DFT results

Ga2AlPSb2 in P3m1 / HISS (remark: doubtful) / theoretical band gap: 0.44 eV
Zr4CN in Cmmm / DFT-LDA / theoretical band gap: 0.00 eV
La2SbTe in P4/mmm / HSE06 hybrid DFT / theoretical band gap: 0.00 eV
CLiSc in F-43m / PBE0 / theoretical band gap: 2.37 eV
As₂CsKMg₂ in P4mm / r2SCAN+D3(BJ) / theoretical band gap: 1.54 eV
Sc6As2PSe3 in C2/m, -1.2% uniaxial strain along [100] / r2SCAN+D3(BJ) / theoretical band gap: 0.00 eV
AlAs₄BGaIn in Pm, on the lattice of InGaBAlP4 / BLYP (remark: doubtful: the gap is so narrow that the bands may be crossed or inverted) / theoretical band gap: 0.12 eV
CdP₂Si chalcopyrite, +2% biaxial strain in the (100) plane / WC / theoretical band gap: 1.39 eV; vs measured: unstrained CdP2Si (chalcopyrite, I-42d): band gap 2.2 eV (298 K)
zinc-blende CdSe in F-43m, -2.4% uniaxial strain along [111] / DD-r2SCANH / theoretical band gap: 1.47 eV; vs measured: unstrained CdSe (zincblende, F-43m): band gap 1.7 eV (300 K)
CdHgSe₂ in R3m, on the lattice of HgZnSe2 / HSE06 hybrid DFT / theoretical band gap: 0.64 eV
AgInTe2 in I-42d / r2SCAN meta-GGA / theoretical band gap: 0.55 eV; vs measured: band gap 1.0 eV
ZnCdAl4O8 in C2/m / r2SCAN meta-GGA / theoretical band gap: 3.31 eV
AsGa₂In₃P₄ in Imm2, -1.5% biaxial strain in the (001) plane / DFT-LDA / theoretical band gap: 0.34 eV
B₄C₄CaSr in I422 / DFT (PBEsol) / theoretical band gap: 0.35 eV
MgTa2O6 in P42/mnm, +1.5% biaxial strain in the (001) plane / DFT-LDA / theoretical band gap: 2.77 eV; vs measured: unstrained MgTa2O6 (P42/mnm): band gap 4.28 eV (absorption edge in optical transmission)
Al₂NP in P3m1, +1% biaxial strain in the (0001) plane / r2SCANh / theoretical band gap: 0.86 eV
BaBi₂S₄ in R-3m / HSE06 hybrid DFT / theoretical band gap: 1.67 eV
Hf5S2Se6Te2 in P3m1 / optB88-vdW / theoretical band gap: 0.00 eV
IrRu in P4/nmm, on the lattice of RuNi / DFT-LDA / theoretical band gap: 0.00 eV
As₄Au₂Ba₃Zn₂ in P-3m1, -1.5% uniaxial strain along [1-100] / BEEF-vdW / theoretical band gap: 0.00 eV
Al₂RuW in P4/mmm / HISS / theoretical band gap: 0.00 eV
BiO₄V in I4₁/a, on the lattice of InVO4 / CAM-B3LYP / theoretical band gap: 5.67 eV
MgPScY₂ in P4/mmm / HISS / theoretical band gap: 0.00 eV
Ag₂Br₃INa₂ in C2 / HSE06 hybrid DFT / theoretical band gap: 3.51 eV